DFT results

Calculations on a sheet of ReTl2Br6 [C2/m] (2 layers) with rVV10 (remark: not the ground state) yield a largest atomic spin magnetic moment of 2.061 Bohr magnetons.
Experimentally, ZrSe3 (P21/m) has an optical gap of 1.2 eV (ZrSe3 type, optical absorption). With DFT-HSE06, we obtain for ZrSe3 [P21/m] a calculated largest gap near E_F of 1.055 eV and a calculated occupied-unoccupied gap of 1.055 eV.
Calculations on a substitutional bromine impurity at the oxygen site (2-fold site) in vanadyl molybdate [P4/n] (1 in 20) with DFT-r2SCAN (remark: doubtful: it includes the strain energy of another functional's geometry) yield an energy of substitution of 2.8 eV.
Calculations on RbScGeCl6 [P312] with PET-OMat-S+D3(BJ) (machine-learned potential) yield a compression modulus of 17 GPa.
Calculations on the (110) face of PtFeHf2Sb2 [I-42d] (6.6 Å film) with vdW-DF-cx yield a largest atomic spin magnetic moment of 1.092 Bohr magnetons.
With DFT-r2SCAN, we obtain for Zr5Se7O [R3m] a DOS within ~0.4 eV of E_F of 0.309 states/eV per atom and a Zr5O8–Zr5Se8 mixing energy (R-3m endmembers as reference) of 0.775 meV/atom.
With DFT-PBEsol, we obtain for a substitutional magnesium impurity at the tin site in BiSnLa6 [P4/mmm] (1 in 4) a DOS within ~0.4 eV of E_F of 1.206 states/eV per atom.
Experiment gives Y2O3 (Ia-3) a band gap of 5.7 eV. With MN12-SX, we obtain for Gd2S3-type yttrium oxide a calculated energy band gap of 4.4 eV.
With DFT-PBEsol, we obtain for a substitutional titanium impurity at the hafnium site in TaHf2VC4 [R-3m] (1 in 8) a DOS within ~0.4 eV of E_F of 0.333 states/eV per atom.
Calculations on Rh2Mg [Fd-3m] with SG4 (remark: doubtful: it includes the strain energy of another functional's geometry) yield an E_f of -0.2 eV/atom.
With vdW-DF-cx, we obtain for the (11-20) face of CuYS2 [P3m1] (3.9 Å film) a calculated energy band gap of 2.0 eV.
With r2SCAN+rVV10, we obtain for a substitutional boron impurity at the gallium site (site 2 of 7) in AlGa7P8 [Cm] (7.14% B) a calculated largest gap near E_F of 0.899 eV and a calculated occupied-unoccupied gap of 0.899 eV.
Calculations on the (001) face of ReSrF6 [Fm-3m] (13.0 Å film) with r2SCAN+rVV10 yield an electron affinity of 3.5 eV.
With DFT-HSE06, we obtain for Mn substituting for Fe in K3NaFe2O8 [P-3m1] (1 in 4) a calculated occupied-unoccupied gap of 2.204 eV, a net spin magnetization integrated over the cell of 7 Bohr magnetons and a largest atomic spin magnetic moment of 1.476 Bohr magnetons.
Calculations on a substitutional silicon impurity at the gallium site (site 3 of 5) in Ga5InAs4Sb2 [Pmm2] (1 in 10) with DFT-HSE06 yield a calculated largest gap near E_F of 0.354 eV and a calculated occupied-unoccupied gap of 0.000 eV.
Measurements on undoped SiP (Cmc21) find a band gap of 1.71 eV. With HSE06+D3(BJ), we obtain for a neutral P vacancy in SiP [P-3m1] (36-atom cell) a calculated largest gap near E_F of 0.220 eV and a calculated occupied-unoccupied gap of 0.000 eV.
With DFT-r2SCAN, we obtain for NbTa3Sr4O14 [Amm2] (remark: doubtful: the cell and its end members may not have kept one structure) a Sr2Ta2O7–Sr2Nb2O7 mixing energy (Cmcm endmembers as reference) of -1.109 meV/atom.
Calculations on Pt6MnMg5 [Immm] with DFT-r2SCAN yield a DOS within ~0.4 eV of E_F of 0.228 states/eV per atom, a spin polarisation in the vicinity of the Fermi level of -4.03 % and a largest atomic spin magnetic moment of 4.208 Bohr magnetons.
With DFT-PBEsol, we obtain for Sn2Zn2Ba3 [C2/m] a DOS within ~0.4 eV of E_F of 0.671 states/eV per atom.
With LAK, we obtain for a substitutional aluminum impurity at the indium site in InPt4Sr [F-43m] (1 in 4) (remark: doubtful: it includes the strain energy of another functional's geometry) an energy of substitution of 0.4 eV.
Experimentally, Ag3Sn (Pmmn) has a formation enthalpy of -18.8 kJ/mol (extrapolated from measurements at 327 to 427 K, at 298 K, by electromotive force measurements). With DFT-HSE06, we obtain for Ag3Sn [P63/mmc] (remark: doubtful: it includes the strain energy of another functional's geometry) an E_f of 0.0 eV/atom.
With optPBE-vdW, we obtain for the (110) face of ScCaSe2 [P4/mmm] (8.4 Å film) a DOS within ~0.2 eV of E_F of 0.381 states/eV per atom.
With PET-MAD-S 1.6 (machine-learned potential), we obtain for CuLiBa2As2 [Amm2] an average volume per atom of 30 Å³ per atom.
With DFT-PBEsol, we obtain for Ag substituting for Hf in HfSi2 [C2/c] (1 in 10) an energy of substitution of 4.0 eV.
Calculations on the (110) face of AgLa2P2O [C2/m] (12.1 Å film) with DFT-r2SCAN yield a surface energy γ of 1.1 J/m².
Calculations on a neutral Al-on-Au antisite (next to 2 Al and 10 Au) in Au5Al [P-62m] (36-atom cell) with DFT-PBEsol yield a DOS within ~0.4 eV of E_F of 0.305 states/eV per atom.
Calculations on CoTeI [Pmmn] with DFT-HSE06 yield a calculated energy band gap of 0.0 eV.
Calculations on a substitutional yttrium impurity at the hafnium site (next to 3 Se and 3 Te) in ZrHf2SeTe5 [P3m1] (25% Y) with vdW-DF3-opt1 yield a DOS within ~0.4 eV of E_F of 0.319 states/eV per atom.
With WC, we obtain for ZnNi2SrF8 [Cmmm] a largest atomic spin magnetic moment of 1.692 Bohr magnetons.
Calculations on the (110) surface of AuZn2Ga [P4/mmm] (7.4 Å film) with DFT (LDA) (remark: doubtful) yield a DOS within ~0.2 eV of E_F of 0.279 states/eV per atom.
Calculations on a substitutional gallium impurity at the tantalum site (6-fold site) in tantalum nitride [P-62m] (1 in 18) with r2SCAN+SOC yield an energy of substitution of 4.3 eV.
Calculations on a neutral tellurium monovacancy in LaCsSTe [R3m] (28-atom cell, from the pure elements) with DFT-r2SCAN yield a formation energy of 4.2 eV.